{"compound": "ScRhSi2 (scandium rhodium silicide)", "space_group": "Pnma, #62", "method": "r2SCAN", "r2SCAN electron-phonon resistivity at 300 K in the lowest-resistivity direction, including any SOC correction [μΩ·cm]": 22.50}
{"compound": "NaErTi2O6 (sodium erbium titanium oxide)", "space_group": "Pmn21, #31", "method": "r2SCANh", "remark": "4f levels left out", "theoretical E_g (direct) [eV]": 3.90, "theoretical band gap with SOC [eV]": 3.81}
{"compound": "Mo2TeSe3", "space_group": "P3m1, #156", "method": "HSE06", "theoretical E_g (direct) [eV]": 1.39, "theoretical band gap with SOC [eV]": 1.13, "measured": "Mo2TeSe3 (alloy, P63/mmc): optical gap 1.42 eV (1 layer, photoluminescence peak)"}
{"compound": "InLiGe2O6", "space_group": "C2/c, #15", "system": "(110) facet", "method": "r2SCAN+rVV10", "surface energy per unit area [J/m^2]": 1.06}
{"compound": "intermetallic MgPd4", "space_group": "I4/m, #87", "method": "r2SCAN", "D_calc [g/cm^3]": 9.87, "formation energy ΔE_cp relative to the most competing phases [meV/atom]": 1, "cohesion energy [eV atom⁻¹]": 4.01, "DOS at the Fermi level [per eV per atom]": 0.99}
{"compound": "Zn2GeSiN4", "space_group": "P21", "method": "Boltzmann equation in r2SCAN", "relative coherence contribution to the lattice thermal conductivity at 300 K (BTE, r2SCAN) [%]": 0.32, "lattice thermal conductivity anisotropy ratio κ_max/κ_min at 300 K (BTE, r2SCAN)": 1.21, "lowest directional κ_L at 300 K (r2SCAN) [W/(m K)]": 43.9, "average relative linewidth ⟨Γ/ω⟩ at 300 K from the r2SCAN phonon Boltzmann equation [%]": 0.66, "isotropic average of the lattice thermal conductivity tensor at 300 K (Boltzmann transport, r2SCAN meta-GGA) [W/(m K)]": 47.68}
{"compound": "V3Te4 (vanadium telluride)", "space_group": "C2/m, #12", "method": "r2SCAN, Reuss's bound at 300 K", "r2SCAN Reuss-averaged bulk modulus at 300 K [GPa]": 53.5}
{"compound": "intermetallic Zr2NiGa3", "space_group": "R-3m, #166", "method": "r2SCAN", "largest atomic magnetic moment [μ_B]": 0.53, "saturation magnetic polarisation J_s [T]": 0.00, "spin polarization ratio at the Fermi energy (absolute value) [%]": 0.00, "min(E_non-FM) − E_FM [meV per magnetic atom]": -10}